Simulation summary

Crystal  Space group  Case  Functional  Remark  Result  lab value
SnGeSe4  -  sheet  PBEsol  -  unit-cell edge length a 3.689 angstrom; lattice parameter b 6.404 angstrom; average nearest-neighbor distance 2.593 angstrom; thickness d from the bottommost to the topmost atom 3.127 angstrom  -
ordered Al0.5In0.5N  #156  -  PBE  without LO-TO splitting  ω_max(Γ) 689 cm⁻¹  -
ordered Cd0.2Hg0.8Te  #44  -  PBEsol  -  shear modulus (VRH average) 14.09 GPa; Hill-averaged Young's modulus 37.99 GPa; ν_H 0.349; longitudinal wave speed c_L in a polycrystal 2.849 km/s; polycrystalline shear wave velocity 1.374 km/s; Debye temperature from elastic constants 141.2 K  Cd0.2Hg0.8Te (alloy, F-43m): Young's modulus = 48.1 GPa (single crystal, (111) face, Bridgman-grown)
clinoenstatite (MgSiO3)  -  +1.2% [100] uniaxial strain  r2SCAN  -  calculated direct gap E_g,dir 5.493 eV  unstrained MgSiO3 (enstatite, Pbca): band gap = 8.8 eV (300 K, normal-incidence specular reflectance)
W3GeSi5  #8  -1.5% [010] uniaxial strain  LDA  doubtful  N(E) within ~0.2 eV of E_F 0.098 states/eV per atom  -
ordered W0.5Mo0.5O3  #25  uniaxially strained by +3% along [100], zero transverse strain  PBE  -  average nearest-neighbor distance 1.828 angstrom; d_min(W–first shell) 1.747 angstrom; longest W–X distance (X = first-shell neighbor) 1.956 angstrom  -
PbMnAs2  #160  at a pressure of 4 GPa  PBE  -  N(E) within ~0.2 eV of E_F 0.530 states/eV per atom; mean Fermi velocity ⟨v_F⟩ 4.413 10⁵ m/s; spin polarization near E_F -2.50 %; maximum site-projected spin moment 3.115 μB  -
β-Ga2O3  #12  -  PBE0@PBE  -  calculated band gap E_g 4.42 eV  band gap = 4.6 eV (beta, monoclinic, powder, 300 K, diffuse reflectance)
BaMn3O4  #167  -  PBE+U  -  formation energy from the elements -1.93 eV atom⁻¹  -
CrMoO6  -  2D slab, strained -0.5% along both in-plane axes  LDA+U  doubtful  VBM depth below vacuum 8.68 eV  -
NbNi9In2  #123  -  PET-OMat-S (machine-learned potential)  -  softest optical mode frequency at q = 0 (negative if unstable) 85.78 cm⁻¹  -
SiC  #166  -  PBE  -  B_0 191 GPa  SiC (cubic, F-43m): bulk modulus = 225 GPa